Computed values

| Compound | Space group | System | Functional | Remark | Result | experiment |
|---|---|---|---|---|---|---|
| MgCd₂ZnO₄ | Pm, #6 | - | rMS-RPBEl | - | average electron effective mass 0.17 m₀ | - |
| Ga₃AlPAs₃ | Pmm2, #25 | ε_biax = +1.5% in the (001) plane | GFN1-xTB (tight binding) | - | strain energy per atom 2.654 meV atom⁻¹; mean biaxial stress (tension positive) 1.220 GPa | - |
| ZrHf₂SSe₅ | P3m1, #156 | - | rVV10 | - | mean atomic volume 25.4 Å^3/atom | - |
| CsK₃Au₂As₂ | Pm, #6 | - | GGA-PBEsol | - | calculated direct gap Eg,dir 0.854 eV | - |
| α-GeSe | Pnma | +0.5% uniaxial strain along [010] | LDA | - | calculated band gap 0.79 eV | unstrained GeSe (orthorhombic, Pnma): band gap = 1.16 eV |
| TaNb₂Au₆Pb₃ | Cmmm, #65 | at the lattice parameters of TaNb₂Au₆Ga₃ | PET-OMAD-S (machine-learned potential) | - | lowest optical phonon frequency at Γ (imaginary shown as negative) 65.32 cm⁻¹ | - |
| Rh₃In | I4/mmm, #139 | - | rev-vdW-DF2 | - | formation energy per atom -0.12 eV atom⁻¹ | - |
| Ba₂ZnCd₃Ge₄ | C222, #21 | at the lattice parameters of Ba₂MgCd₃Ge₄ | PET-MAD-S 1.6 (machine-learned potential) | without LO-TO splitting | top zone-centre optical mode 180 cm⁻¹ | - |
| Sc₂InN₃ | Immm, #71 | ε_biax = +1.6% in the (010) plane | r²SCAN | - | calculated band gap 1.52 eV | - |
| Sr₂MgCu | P4mm, #99 | at the lattice parameters of Sr₂MgAg | GGA-PBEsol | - | near-Fermi-level density of states (DOS, window half-width ≈ 0.2 eV) 0.578 states/eV per atom; ħω_p (directional average) 3.726 eV; in-plane Drude plasma frequency 3.643 eV; free-carrier plasma energy in the c direction 3.887 eV; product of resistivity and electron mean free path, averaged over directions 20.09 10⁻¹⁶ Ω m²; basal-plane ρλ 21.84 10⁻¹⁶ Ω m² | - |
| Ge₃Si₆C | Cm, #8 | ε = +3% along [001], all other strain components zero | r²SCAN | - | strain energy per atom 11.29 meV atom⁻¹; axial stress under uniaxial loading (tensile positive) 6.263 GPa | - |
| LaRuBN | P4/nmm, #129 | - | GGA-PBEsol | - | near-Fermi-level density of states (DOS, window half-width ≈ 0.2 eV) 0.429 states/eV per atom; Voigt–Reuss–Hill shear modulus 63.75 GPa; Hill Young's modulus EH 171.6 GPa; c11 242.5 GPa; c12 185.1 GPa; c13 128.5 GPa | - |
| Ca₃CdF₄Cl₄ | Pm, #6 | - | LC-ωPBE | doubtful: it includes the strain energy of another functional's geometry | mixing enthalpy with respect to R3̄m CdFCl and R3̄m CaFCl -4.782 meV atom⁻¹ | - |
| W₂S₅O | C2/m, #12 | - | r²SCAN | doubtful: the cell and its end members may not have kept one structure | mixing enthalpy with respect to P4/nmm WO₃ and P4/nmm WS₃ 13.45 meV atom⁻¹ | - |
| NbMo5Ir2 | P-4m2 | - | OFR2 | doubtful: it includes the strain energy of another functional's geometry | formation energy per atom -0.16 eV atom⁻¹ | - |
| Zn₆S₂Te₃Se | P1, #1 | - | r²SCAN | - | average electron effective mass 0.14 m₀ | - |
| Rb₄Sn₃GeSb₂Bi₂ | Cm, #8 | - | GGA-PBEsol | - | Voigt–Reuss–Hill shear modulus 12.82 GPa; Hill Young's modulus EH 32.37 GPa; maximum zone-centre vibrational frequency of the computational cell 187.2 cm⁻¹; mixing enthalpy with respect to P3m1 Rb₂Sn₂SbBi and P3m1 Rb₂Ge₂SbBi 7.852 meV atom⁻¹; νH 0.263; polycrystalline P-wave velocity 2.752 km/s | - |
| TlGaF₆ | R3̄, #148 | - | WC | - | lowest optical phonon frequency at Γ (imaginary shown as negative) 109.1 cm⁻¹ | - |
| Nb₂RuAg | P4/mmm, #123 | - | r²SCAN | - | mean atomic volume 16.3 Å^3/atom | - |
| ZnAlInTiO₆ | R3, #146 | - | LDA+U | - | orientationally averaged electronic relative permittivity εr,∞ 4.834; orientationally averaged refractive index in the long-wavelength limit 2.199; double refraction (ne − no) -0.127 | - |
| B2 RuAl | - | - | r²SCAN | - | νH 0.275; polycrystalline P-wave velocity 6.896 km/s; aggregate shear-wave velocity VS 3.844 km/s; ΘD (elastic) 538.3 K | Poisson's ratio = 0.28 (polycrystal, experimental column of Table 8) |
| Ba₂MgAs₂ | Cmc2₁, #36 | - | GGA-PBEsol | - | reciprocal of the direction-averaged inverse hole effective mass 0.378 m₀; Voigt–Reuss–Hill shear modulus 22.42 GPa; Hill Young's modulus EH 56.14 GPa; νH 0.252; polycrystalline P-wave velocity 3.783 km/s | - |
| PdHgS₂ | P3m1, #156 | - | PBEsol+DMFT | - | long-time d-shell moment in the paramagnet (maximum over sites) 0.059 μB; largest instantaneous d-electron local moment 0.992 μB; quasiparticle mass enhancement 1.060 | - |
| Cu₃AsSe₄ | I4̄2m, #121 | uniaxial strain ε = -0.8% along [001] | PET-OMAD-S (machine-learned potential) | - | mean atomic volume 20.9 Å^3/atom | - |